Crystal	Symmetry	System	Method	Calculated band gap [eV]	observed
gallium(III) chloride	-	atomically thin sheet, lattice fixed to that of ScCl₃	revPBE	3.74	-
monoclinic TiTa₅C₆	C2/m	(001) in-plane biaxial strain of -1.5%	r²SCAN	0.00	-
monoclinic B₆N₅As	Cm	-	LAK	1.14	-
theta-Al2O3	C2/m	-	GW (G0W0@PBEsol)	7.02	band gap = 7.4 eV (θ)
LaB2C2	P4/mbm	-1% biaxial strain in the (001) plane	PBE	0.00	-
In2SeS	P-6m2	+2% biaxial strain in the (0001) plane	HSE06	0.97	-
HgCdSTe	P3m1	-	PBE0	0.64	-
NiWO4	P2/c	+1.5% uniaxial strain along [001]	HSEsol	2.99	unstrained NiWO4 (wolframite, P2/c): band gap = 2.97 eV
orthorhombic SnRh₂	Pnma	+1% [010] uniaxial strain	r²SCAN	0.00	-
rhombohedral lanthanum yttriate	R3̄c	-	LDA	4.29	-
NiP2S4	C2/m	-	PBE	0.00	-
HfO2	P42/nmc	-	r²SCANh	6.11	HfO2 (phase not stated): band gap = 5.6 eV (approximate, gate dielectric)
orthorhombic ZnCd₂SeTe₂	Imm2	(100) in-plane biaxial strain of +2%	HSE06@PBE	1.05	-
monoclinic Nb₂TaPO₁₀	Pm	lattice fixed to that of TaNb₂VO₁₀	r²SCAN	1.48	-
tetragonal GaBaLiP₂	I4̄m2	-2% [001] uniaxial strain	WC	0.17	-
BaCdAsF	P4/nmm	+1% uniaxial strain along [001]	rev-vdW-DF2	1.03	-
trigonal Ga₃NAs₂	P3m1	-	revPBE	0.00	-
hexagonal silicon dioxide	P6₂22	-	rSCAN	6.04	SiO2 (P3221): optical gap = 8.5 eV (the onset of absorption, not the exciton's peak, at 80 K, by optical absorption, on a single crystal)
tetragonal Sn₂SrO₃	P4/nmm	-	rev-vdW-DF2	0.00	-
cubic SnCuEr	F4̄3m	lattice fixed to that of ErAuSn	r²SCAN	0.00	-
tungsten telluride	-	atomically thin sheet	PBEsol	1.20	-
orthorhombic ordered Na₀.₅Li₀.₅GaSe₂	C222₁	+1% [010] uniaxial strain	PBE	2.00	-
orthorhombic iron disulphide	Pnnm	lattice fixed to that of FeSe₂	HSE06	2.32	-
rock-salt MgS	Fm-3m	-1% biaxial strain in the (001) plane	GW (G0W0@PBEsol)	4.18	-